Calculated properties

formula, space group, theory, volume [Å³ per atom], measured
EuErTe2, R-3m, r2SCAN+rVV10, 31, -
BaW2O6(TeO3), Pnma, HSEsol, 14, "volume 14.80 Å³/atom (296 K, diffraction)"